At the PBEsol level, rock-salt LuS (biaxial ε∥ = -3%, (110) plane) shows a mean atomic volume of 18.1 A^3/atom. Experiment gives unstrained LuS (Fm-3m) a volume of 19.12 Å³/atom (diffraction).

At the PBEsol level, rock-salt ZrN shows a mean atomic volume of 11.9 A^3/atom. In the lab, ZrN (Fm-3m) shows a volume of 11.99 Å³/atom (diffraction).

According to PET-MAD-S 1.6 (machine-learned potential), monoclinic LaHO2 in P21/m has a mean atomic volume of 13.4 A^3/atom.

According to AM05, rhombohedral GeSn3O8 in R3m has a mean atomic volume of 27.3 A^3/atom.

According to r2SCAN, Mo3Si5C8 in P3m1 (+1% biaxial strain in the (10-10) plane) has a mean atomic volume of 11.5 A^3/atom.

At the MACE-MPA-0+D3(BJ) (machine-learned potential) level, rhombohedral BiTiLa2O6 in R3 (at 2 GPa) shows a mean atomic volume of 15.1 A^3/atom.

According to PBEsol, rhombohedral LaRbS2 in R-3m (uniaxial [0001] strain of +1.6%) has a mean atomic volume of 30.0 A^3/atom. When unstrained LaRbS2 (R-3m) is measured, the volume is 30.54 Å³/atom (293 K, diffraction).

According to GFN1-xTB (tight binding), trigonal SiC in P3m1 (at 1 GPa) (remark: doubtful: it relaxed to a cell whose proportions differ from the given one's by over 8%) has a mean atomic volume of 11.7 A^3/atom. As measured, SiC (R3m) at ambient pressure has a volume of 10.35 Å³/atom (diffraction).

According to Tersoff (force field), monoclinic Ge9Si7 in Pm (biaxial ε∥ = +1.2%, (100) plane) has a mean atomic volume of 21.8 A^3/atom.

At the PBEsol level, trigonal GeTiO4 in P312 (biaxial ε∥ = +1%, (0001) plane) shows a mean atomic volume of 21.8 A^3/atom.

According to PBE, cubic AlV4Se8 in F-43m has a mean atomic volume of 20.6 A^3/atom.

According to optB88-vdW, trigonal Pt2SnTe6 in P-3m1 (uniaxial [0001] strain of -1.6%) has a mean atomic volume of 28.5 A^3/atom.

According to MACE-MPA-0+D3(BJ) (machine-learned potential), orthorhombic ZnSn2CdO4 in Imm2 has a mean atomic volume of 17.0 A^3/atom.

According to PBE+U, orthorhombic Ni5GdAs3 in Cmcm has a mean atomic volume of 14.7 A^3/atom.

According to GFN1-xTB (tight binding), zinc-blende SiGe in F-43m has a mean atomic volume of 23.1 A^3/atom.

According to PBE, B2 NiAl in Pm-3m (+2% uniaxial strain along [111]) has a mean atomic volume of 12.2 A^3/atom. In experiments on unstrained NiAl (Pm-3m), the volume is 11.96 Å³/atom (diffraction).

At the PET-OMAD-S (machine-learned potential) level, hexagonal Tl in P63/mmc (biaxial ε∥ = -0.5%, (0001) plane) shows a mean atomic volume of 28.4 A^3/atom. When unstrained Tl (P63/mmc) is measured, the volume is 28.57 Å³/atom (297 K, diffraction).

At the PET-OMAD-S (machine-learned potential) level, monoclinic HfO2 (biaxial ε∥ = -1%, (010) plane) shows a mean atomic volume of 11.2 A^3/atom. Measurements on unstrained HfO2 (P21/c) find a volume of 11.53 Å³/atom (diffraction).

According to PBE+U, Cs4V2O7 in P63/mmc has a mean atomic volume of 25.4 A^3/atom.

According to PBE, orthorhombic InOF in Fddd (biaxial ε∥ = -0.75%, (010) plane) has a mean atomic volume of 12.9 A^3/atom. Experiment gives unstrained InOF (Fddd) a volume of 12.48 Å³/atom (diffraction).

At the PBEsol level, tetragonal WSO6 in P4mm shows a mean atomic volume of 12.0 A^3/atom.

At the SevenNet-0 (machine-learned potential) level, YSc2InN4 in Pmm2 (+0.8% biaxial strain in the (001) plane) shows a mean atomic volume of 12.9 A^3/atom.

According to r2SCAN, trigonal WMoC2 in P3m1 has a mean atomic volume of 12.5 A^3/atom.

At the PET-MAD-S 1.6 (machine-learned potential) level, HfTi3O8 in C222 (at 4 GPa) shows a mean atomic volume of 11.8 A^3/atom.